crystal  symmetry  system  functional  remark  result  observed
InVO4-V  -  (100) biaxial strain, ε∥ = +2%, ε⊥ = 0  PBE0  -  theoretical smallest direct gap 3.647 eV  -
iron silicide FeSi2  Cmce, no. 64  (010) plane strained biaxially by -1%  HSE  -  theoretical smallest direct gap 1.790 eV; hole mass (harmonic mean over directions) 0.273 m_e; energy relative to the unstrained cell 3.266 meV/atom; mean in-plane stress, positive in tension -4.402 GPa  unstrained FeSi2 (Cmce): hole mass 0.9 m_e (multi-band fit to Udono's measured conductivity); unstrained FeSi2 (beta, Cmce): smallest direct gap 0.85 eV (optical)
Na2CdGeS4  I-42m, no. 121  -  B1WC  -  theoretical smallest direct gap 2.973 eV  -
zirconium sulfide ZrS3  P21/m, no. 11  uniaxially strained by -1.5% along [001]  SCAN+rVV10  -  theoretical smallest direct gap 1.523 eV  unstrained ZrS3 (ZrSe3 type, P21/m): smallest direct gap 2.57 eV (single crystal, E perpendicular to b, optical absorption)
indium gallium telluride InGa3Te4  R3m, no. 160  -  vdW-DF  -  theoretical smallest direct gap 0.402 eV  -
gallium aluminum nitride Ga3Al5N8  Pm, no. 6  ordered Pm structure with 50% unlike-atom pairs  GGA-PBEsol  -  theoretical smallest direct gap 3.193 eV  -
SiSn  P-3m1, no. 164  -  DFT-LDA  doubtful: the gap is so narrow that the bands may be crossed or inverted  theoretical smallest direct gap 0.117 eV  -
strontium bismuth oxide SrBi2O6  P-31m, no. 162  uniaxially strained by +3% along [11-20]  HSE  -  theoretical smallest direct gap 2.679 eV; median energy of the optical transitions 8.506 eV  -